HSE run on PtAl in C2/m (remark: doubtful: it includes the strain energy of another functional's geometry) finished: formation energy = -1.16 eV per atom; vs expt.: PtAl (P213): formation enthalpy = -199.9 kJ/mol (quoted from the de Boer and Pretorius compilations)
HSE run on tetragonal Rh₃Al in P4/mbm (remark: doubtful: it includes the strain energy of another functional's geometry) finished: formation energy = -0.63 eV per atom
GGA-PBEsol run on orthorhombic Y₂AgHgGa₄Al₂ in C222 finished: formation energy = -0.45 eV per atom
rVV10 run on monoclinic Mg₂AsP₃ in C2 finished: formation energy = -0.38 eV per atom